First-principles data

anatase-type ZrO2 by LDA -> isotropic shear modulus μ (Hill approximation) 33.54 GPa, modulus of elasticity (Hill average) 95.10 GPa, total energy with respect to the P21/c structure 102.8 meV per atom, Voigt-Reuss-Hill Poisson ratio ν_VRH 0.418, aggregate compressional wave velocity V_P 6.975 km s⁻¹; vs measured: ZrO2 (baddeleyite, P21/c): shear modulus 97 GPa; ZrO2 (monoclinic, P21/c): Poisson's ratio 0.3 (ceramic); ZrO2 (phase not stated): Young's modulus 200 GPa, longitudinal speed of sound 7020 m/s (ceramic, sample density 5.70 g/cm3)
Ni3Fe [Pmmn], +3% biaxial strain in the (001) plane by WC -> average DOS within approximately ±0.2 eV of the Fermi level 0.967 states/eV per atom, degree of spin polarisation around E_F -66.95 %, largest local magnetic moment (spin contribution) 2.921 μB; vs measured: unstrained Ni3Fe (Pm-3m): ordered moment 2.75 μB (for Fe, neutron diffraction)
HfWO5 [I4mm] by vdW-DF -> ΔE_f -2.77 eV atom⁻¹
wurtzite MgTe by GW (G0W0 from PBE) -> calculated VBM–CBM gap 3.61 eV; vs measured: band gap 3.49 eV (β, wurtzite, direct)
SrTiO3 [P4mm], 1.5 GPa by GW (G0W0 from PBE) -> calculated VBM–CBM gap 3.35 eV; vs measured: SrTiO3 (perovskite, Pm-3m) at ambient pressure: band gap 3.3 eV
ordered GeS0.25Se0.5Te0.25 [Pm], -1.5% axial strain in the [100] direction by PBE0@PBE -> calculated VBM–CBM gap 1.74 eV
Pd2Si [P63/mmc] by PBEsol -> ΔE_f -0.58 eV atom⁻¹; vs measured: Pd2Si (P-62m): formation enthalpy -240 kJ/mol, or -0.828 eV/atom (298 K)
M'-LuTaO4 by PBE0@PBE -> calculated VBM–CBM gap 6.76 eV